How well do first-principles methods describe C6H9N5O4 (P-1)?

Volume: calculated: r²SCAN+rVV10 8.86 Å³/atom | expt.: 9.39 Å³/atom (298 K, diffraction)